{"compound": "V2Ti2O7 (010) surface", "space_group": "P-1, #2", "system": "5.0 Å film", "method": "HSEsol", "electron affinity (EA) [eV]": 3.62}
{"compound": "RbSnInCl6 (11-20) surface", "space_group": "P312, #149", "system": "10.6 Å film", "method": "optB88-vdW", "electron affinity (EA) [eV]": 3.80}
{"compound": "Cd3ZnS4 (11-20) surface", "space_group": "R3m, #160", "system": "6.0 Å film", "method": "DFT (r2SCAN)", "electron affinity (EA) [eV]": 3.86}
{"compound": "RhTeCl", "space_group": "C2/m, #12", "system": "two-dimensional crystal, 2 layers", "method": "r2SCAN+D3(BJ)", "electron affinity (EA) [eV]": 4.41}
{"compound": "MgGaAs (100) surface", "space_group": "C2, #5", "system": "11.1 Å film", "method": "hybrid DFT (HSE06)", "electron affinity (EA) [eV]": 4.09}
{"compound": "Rb2AuCuTe2 (010) surface", "space_group": "C2/m, #12", "system": "8.1 Å film", "method": "HISS+SOC", "electron affinity (EA) [eV]": 2.91}
{"compound": "In3Ga5Se4S4", "space_group": "Pm, #6", "system": "two-dimensional crystal, 2 layers", "method": "PBEsol+D3", "remark": "doubtful", "electron affinity (EA) [eV]": 4.13}
{"compound": "CuCd2InS4 (100) surface", "space_group": "I-42m, #121", "system": "11.3 Å film", "method": "DFT (PBEsol)", "electron affinity (EA) [eV]": 4.13}
{"compound": "MgZn3SeTe3 (010) surface", "space_group": "Cm, #8", "system": "6.4 Å film", "method": "HISS", "electron affinity (EA) [eV]": 3.04}
{"compound": "MgZn4Se5 (100) surface", "space_group": "I-4, #82", "system": "13.5 Å film", "method": "DFT (r2SCAN)", "electron affinity (EA) [eV]": 4.33}
{"compound": "Cd3Hg2Se2Te3", "space_group": "Cm", "system": "(010) surface, 6.7 Å film", "method": "DFT (r2SCAN)", "electron affinity (EA) [eV]": 4.06}
{"compound": "AgAlO2 (110) surface", "space_group": "I-42d, #122", "system": "5.2 Å film", "method": "TASK", "electron affinity (EA) [eV]": 2.86}
{"compound": "Cs2TiF6 (110) surface", "space_group": "Fm-3m, #225", "system": "9.5 Å film", "method": "optB88-vdW", "electron affinity (EA) [eV]": 3.55}
{"compound": "HfGeO4 (100) surface", "space_group": "P-421m, #113", "system": "4.6 Å film", "method": "DFT (r2SCAN)", "electron affinity (EA) [eV]": 4.61}
{"compound": "CaSe2O5 (001) surface", "space_group": "C2/c, #15", "system": "13.4 Å film", "method": "BEEF-vdW", "electron affinity (EA) [eV]": 3.10}
{"compound": "MnPt3O8", "system": "two-dimensional crystal", "method": "HISS", "electron affinity (EA) [eV]": 5.86}
{"compound": "CaLa2ZrO6 (010) surface", "space_group": "P21/c, #14", "system": "9.0 Å film", "method": "r2SCAN+D3(BJ)-ATM", "electron affinity (EA) [eV]": 1.79}
{"compound": "Rb2NiSb2 (100) surface", "space_group": "Cmcm, #63", "system": "7.3 Å film", "method": "DFT (r2SCAN)", "electron affinity (EA) [eV]": 1.61}
{"compound": "CaPdBN (100) surface", "space_group": "P4/nmm, #129", "system": "13.1 Å film", "method": "HISS", "electron affinity (EA) [eV]": 2.94}
{"compound": "InAlAsSb (11-20) surface", "space_group": "R3m, #160", "system": "8.6 Å film", "method": "DFT-LDA", "electron affinity (EA) [eV]": 4.08}
{"compound": "InTaO4 (100) surface", "space_group": "Cmmm, #65", "system": "16.9 Å film", "method": "DFT (r2SCAN)", "electron affinity (EA) [eV]": 6.09}
{"compound": "BiSeI", "space_group": "P21/m, #11", "system": "two-dimensional crystal, 2 layers", "lab value": "BiSeI (Pnma): electron affinity 4.1 eV (film, UPS ionisation energy minus the measured optical gap)", "method": "HSE12", "electron affinity (EA) [eV]": 4.42}
{"compound": "K2AgVSe4", "space_group": "Fddd", "system": "(100) surface, 4.4 Å film", "method": "HISS", "electron affinity (EA) [eV]": 3.66}
{"compound": "Hf2ZrTi2S10", "space_group": "C2/m, #12", "system": "two-dimensional crystal, 1 layer", "method": "rev-vdW-DF2", "electron affinity (EA) [eV]": 5.78}